DFT results

Within HSEsol, TiZr<sub>2</sub>HfN<sub>4</sub> in #69 is found to have an electronic DOS in a window of about ±0.4 eV centered on the Fermi energy of 0.296 states/eV per atom. Within DFT-PBEsol, layered perovskite strontium pyroniobate in #36 (ε<sub>biax</sub> = -3% in the (001) plane) (remark: doubtful: the cell isn't fully relaxed) is found to have a harmonic average of the effective mass of holes over crystal directions of 2.346 mₑ, a total energy per atom referenced to zero strain of 14.95 meV atom⁻¹ and an average in-plane normal stress (+ tensile, − compressive) of -5.338 GPa. In2BP2As in I-4m2 was studied in DFT-PBEsol, where its wavenumber of the lowest-lying optical phonon at the Brillouin zone centre (negative if imaginary) equals 42.62 cm^-1. Within DFT-r2SCAN, Sn<sub>2</sub>NiCu<sub>4</sub>Ag in #6 (ε<sub>biax</sub> = +1% in the (010) plane) is found to have a distance from Ag to its farthest first-shell neighbor of 2.938 Å and a lattice strain perpendicular to the (010) planes of -0.921 %. Within DFT-HSE06, ZnAg<sub>2</sub>IrSc<sub>4</sub> in #166 (at 4 GPa) is found to have a calculated band gap of 0.00 eV. SnPbMgTe<sub>3</sub> in #156 was studied in DFT-PBEsol, where its Voigt–Reuss–Hill shear modulus equals 24.44 GPa, its Hill-averaged Young's modulus equals 62.48 GPa, its elastic stiffness constant C<sub>11</sub> equals 77.12 GPa, its elastic stiffness constant C<sub>12</sub> equals 26.96 GPa, its elastic stiffness constant C<sub>13</sub> equals 36.49 GPa and its elastic stiffness constant C<sub>33</sub> equals 68.66 GPa. orthorhombic TiNiSi in Pnma (+2% uniaxial strain along [100]) was studied in CHGNet 0.3.0 (machine-learned potential), where its cell volume per atom equals 13.3 Å3/atom. In experiments on unstrained TiNiSi (Pnma), the volume is 13.19 Å³/atom (diffraction). Within DFT-r2SCAN, C12H12Cl4AuN2 in P-1 (remark: doubtful: a missing or small moment may come from starting with too little spin, or none) is found to have an electronic DOS in a window of about ±0.4 eV centered on the Fermi energy of 0.123 states/eV per atom. Al<sub>4</sub>Ta<sub>2</sub>Zr in #139 was studied in DFT-r2SCAN, where its enthalpy of formation equals -0.42 eV/atom. Within SevenNet-l3i5 (machine-learned potential), BiBa<sub>2</sub>O<sub>3</sub>F in #129 is found to have an enthalpy of formation of -2.35 eV/atom. SnPt<sub>4</sub>Sr in #216 (using the SrAu<sub>4</sub>Sn cell parameters) was studied in DFT-r2SCAN, where its electronic DOS in a window of about ±0.2 eV centered on the Fermi energy equals 0.589 states/eV per atom. TiSi3O8 in P2/m (+1.5% biaxial strain in the (001) plane) was studied in optB86b-vdW, where its calculated band gap equals 1.18 eV. RuWMoO8 in Cm (+1.5% biaxial strain in the (100) plane, other dimensions held) was studied in DFT-r2SCAN, where its calculated band gap equals 0.00 eV. Within GAM, TlAg<sub>2</sub>KSe<sub>2</sub> in #164 is found to have a Voigt–Reuss–Hill shear modulus of 11.61 GPa, a Hill-averaged Young's modulus of 29.87 GPa, an elastic stiffness constant C<sub>11</sub> of 55.30 GPa, an elastic stiffness constant C<sub>12</sub> of 25.96 GPa and an elastic stiffness constant C<sub>13</sub> of 11.00 GPa. Within PET-MAD-S 1.6 (machine-learned potential), BiSr<sub>4</sub>Br<sub>5</sub> in #12 is found to have an enthalpy of formation of -2.19 eV/atom. rock-salt YSe in Fm-3m (-1.6% uniaxial strain along [001]) was studied in DFT-HSE06, where its cell volume per atom equals 23.3 Å3/atom. Experimentally, unstrained YSe (Fm-3m) has a volume of 23.19 Å³/atom (diffraction).